Computed values

Within vdW-DF-cx, SnCd3Se2Te2 [R3m] (on the lattice of SnGe3Se2Te2) is found to have a density of states within about 0.2 eV of the Fermi level of 0.194 states/eV per atom.
Within PET-OMat-S (machine-learned potential), CoPdSi [P4/nmm] is found to have a volume of 12.9 Å³ per atom.
Within DFT (r2SCAN), YAgS2 [C2] is found to have a mean distance from the Y site to its 6 nearest neighbours of 2.749 Å.
Within PBEsol+DMFT, Mn2CoIn [F-43m] (-1.5% biaxial strain in the (111) plane) (remark: not the ground state) is found to have a computed band gap of 0.00 eV.
Hf3S2Se2Te2 [P3m1] (-0.75% biaxial strain in the (0001) plane) was studied in r2SCAN+D3(BJ) (remark: without LO-TO splitting), where its highest zone-center phonon frequency equals 299 cm⁻¹.
Within hybrid DFT (HSE06), CaS2 [Immm] is found to have a density of 2.451 g/cm³, a mean distance to the nearest neighbour of 2.369 Å, a lattice constant a of 5.069 Å, a lattice constant b of 5.095 Å, a lattice constant c of 5.465 Å and a mean distance from the Ca site to its 8 nearest neighbours of 2.936 Å.
SnSi7 [R3] was studied in SCAN, where its volume equals 19.6 Å³ per atom.
Within DFT (r2SCAN), Rb2ThBr2I4 [C2/m] (remark: without LO-TO splitting) is found to have a highest zone-center phonon frequency of 188 cm⁻¹.
Within DFT-PBEsol, CuInSe2 [P-4m2] (-1.5% biaxial strain in the (001) plane) (remark: without LO-TO splitting) is found to have a highest zone-center phonon frequency of 213 cm⁻¹. Experimentally, unstrained CuInSe2 (I-42d) has a highest zone-centre phonon of 212 cm⁻¹ (unpolarised far-infrared reflectivity).
Pt2Ag [I4/mmm] was studied in hybrid DFT (HSE06), where its computed band gap equals 0.00 eV.
HfSnO4 [Cmmm] was studied in DFT-PBEsol, where its static dielectric constant equals 17.9.
HfZrCoNi [Amm2] (+2% biaxial strain in the (001) plane, other dimensions held) was studied in DFT-PBEsol (remark: without LO-TO splitting), where its highest zone-center phonon frequency equals 205 cm⁻¹.